{"formula": "In3SbTe2", "sg": "P-3m1", "case": "(10-10) surface, 3.7 Å film", "xc": "PBEsol", "work function [eV]": 4.4}
{"formula": "Mg3V2O8", "sg": "Cmce", "case": "Ti substituting for V, 1 in 4", "xc": "PBEsol", "net spin moment of the cell [μB]": 1, "largest spin moment on one atom [μB]": 0.246}
{"formula": "orthorhombic Ca3ScNSb2", "sg": "Immm, No. 71", "xc": "optB88-vdW", "density of states within about 0.4 eV of the Fermi level [states/eV per atom]": 0.073}
{"formula": "(010) monoclinic GaAl2AsSb2 surface", "sg": "Cm, No. 8", "case": "8.5 Å film", "xc": "N12", "surface energy [J/m²]": 0.5}
{"formula": "tetragonal strontium titanate", "case": "yttrium-on-titanium substitution (Y_Ti), 1 in 8", "xc": "PBEsol", "remark": "doubtful: the moment doesn't fit the electron count, so bands are partly filled on this k-mesh", "net spin moment of the cell [μB]": 0.746, "largest spin moment on one atom [μB]": 0.038}
{"formula": "TaSe2", "sg": "P-6m2", "case": "sheet, 2 layers", "experiment": "TaSe2 (P63/mmc): work function = 5.5 eV (film, 4 layers, in-situ ultraviolet photoemission)", "xc": "r2SCAN+rVV10", "work function [eV]": 5.6}
{"formula": "Al3PAs2", "sg": "I-4m2", "case": "neutral H interstitial, 30-atom cell, from the pure elements", "xc": "r2SCAN", "formation energy [eV]": 2.1}
{"formula": "cubic MgZrRhAl", "sg": "F-43m, No. 216", "case": "mercury-on-aluminum substitution (Hg_Al), 1 in 8", "xc": "HSE06", "remark": "doubtful: it includes the strain energy of another functional's geometry", "substitution energy [eV]": 1.5}
{"formula": "tetragonal Mg3TaPd4", "sg": "P4/mmm, No. 123", "xc": "HSE12s", "density of states within about 0.2 eV of the Fermi level [states/eV per atom]": 0.387}
{"formula": "monoclinic LaAlTa2O8", "sg": "Cm, No. 8", "case": "fluorine-on-oxygen substitution (F_O) (site 4 of 8), 12.5% F", "xc": "PBEsol", "remark": "doubtful", "net spin moment of the cell [μB]": 0.333, "largest spin moment on one atom [μB]": 0.092}
{"formula": "(001) scheelite rubidium perrhenate surface", "case": "16.2 Å film", "xc": "HSE06", "computed smallest direct gap [eV]": 5.955}
{"formula": "triclinic ordered NbSe4I0.5Cl0.5", "sg": "P1, No. 1", "xc": "r2SCAN+D3(BJ)", "density [g/cm³]": 5.311, "mean distance to the nearest neighbour [Å]": 2.537, "lattice constant a [Å]": 6.591, "lattice constant b [Å]": 7.148, "lattice constant c [Å]": 7.462, "mean distance from Nb to its 8 nearest neighbours [Å]": 2.650}
{"formula": "tetragonal Zr2NbCN2", "sg": "I4/mmm, No. 139", "case": "neutral niobium vacancy (V_Nb), 30-atom cell", "xc": "r2SCAN-L", "density of states within about 0.4 eV of the Fermi level [states/eV per atom]": 0.227}
{"formula": "triclinic ReSi5N8", "sg": "P1, No. 1", "case": "far pair", "xc": "WC", "remark": "doubtful: it includes the strain energy of another functional's geometry", "interaction energy of the pair (negative for attraction) [eV]": 0.331}
{"formula": "wolframite-type nickel molybdate", "case": "beryllium-on-nickel substitution (Be_Ni), 1 in 4", "xc": "GAM", "remark": "not the ground state; doubtful: it includes the strain energy of another functional's geometry", "substitution energy [eV]": -3.1}
{"formula": "(11-20) rhombohedral ordered Cd0.25Zn0.75Te surface", "sg": "R3m, No. 160", "case": "10.9 Å film", "xc": "PBEsol+D3", "ionization energy [eV]": 5.3}
{"formula": "tetragonal HfTaGe", "sg": "I4/mmm, No. 139", "xc": "HSE06", "computed band gap [eV]": 0.0}
{"formula": "tetragonal ordered Ba0.5Sr0.5Sn0.5Ge0.5N2", "sg": "I-4, No. 82", "xc": "B1WC", "computed band gap [eV]": 3.0}
{"formula": "monoclinic H6AlO4I", "sg": "C2/c, No. 15", "case": "tellurium-on-iodine substitution (Te_I), 1 in 4", "xc": "SOGGA", "computed widest gap near the Fermi level [eV]": 2.941, "computed gap between filled and empty levels [eV]": 0.287}
{"formula": "tetragonal ZrAgAl", "sg": "I4mm, No. 107", "xc": "HSE06", "remark": "doubtful: it includes the strain energy of another functional's geometry", "formation energy [eV per atom]": -0.3}
{"formula": "HfTiSnS6", "sg": "Cm", "xc": "r2SCAN+D3(BJ)", "lattice constant a [Å]": 13.20, "lattice constant b [Å]": 3.568, "lattice constant c [Å]": 8.631}
{"formula": "trigonal Sc3RuGa2Al3", "sg": "P31m, No. 157", "case": "tin-on-gallium substitution (Sn_Ga), 1 in 6", "xc": "r2SCAN+SOC", "density of states within about 0.4 eV of the Fermi level [states/eV per atom]": 0.455}
{"formula": "triclinic Ti8Ta2C5", "sg": "P-1, No. 2", "case": "neutral tantalum vacancy (V_Ta), 30-atom cell", "xc": "r2SCAN", "mean outward shift of the defect site's first shell of neighbours [Å]": 0.031, "largest shift of a host atom [Å]": 0.126}
{"formula": "orthorhombic In3BP4", "sg": "Pmm2, No. 25", "xc": "r2SCAN", "density [g/cm³]": 4.604, "mean distance to the nearest neighbour [Å]": 2.275, "lattice constant a [Å]": 3.888, "lattice constant b [Å]": 7.879, "lattice constant c [Å]": 5.641, "mean distance from In to its 4 nearest neighbours [Å]": 2.534}
{"formula": "(110) cubic VMo surface", "sg": "Fd-3m, No. 227", "case": "10.8 Å film", "xc": "PBEsol", "work function [eV]": 4.7}
{"formula": "(110) cubic Rb2KCoH6 surface", "sg": "Fm-3m, No. 225", "case": "11.7 Å film", "xc": "PBEsol", "electron affinity [eV]": 1.5}
{"formula": "MnTeMoO6", "case": "nitrogen-on-oxygen substitution (N_O) (3-fold site) in a sheet, 1 in 24", "xc": "HSE03", "remark": "not the ground state; doubtful", "electron affinity [eV]": 5.6}
{"formula": "rhombohedral La2Y3", "sg": "R-3m, No. 166", "xc": "PET-OMAD-S (machine-learned potential)", "formation energy [eV per atom]": 0.1}
{"formula": "hexagonal Ta2NbVN4", "sg": "P-6m2, No. 187", "xc": "SevenNet-0 (machine-learned potential)", "remark": "without LO-TO splitting", "highest zone-center phonon [cm⁻¹]": 594}
{"formula": "trigonal LaSnSbO6", "sg": "P312, No. 149", "xc": "MACE-MPA-0 (machine-learned potential)", "remark": "without LO-TO splitting", "highest zone-center phonon [cm⁻¹]": 637}
{"formula": "La2Cu2GeSn", "sg": "P-6m2", "case": "(11-20) surface, 6.6 Å film", "xc": "r2SCAN", "density of states within about 0.2 eV of the Fermi level [states/eV per atom]": 0.755}
{"formula": "(101) tetragonal Ta3Mo surface", "sg": "P4/nmm, No. 129", "case": "9.4 Å film", "xc": "LDA", "remark": "doubtful: it includes the strain energy of another functional's geometry", "surface energy [J/m²]": 3.4}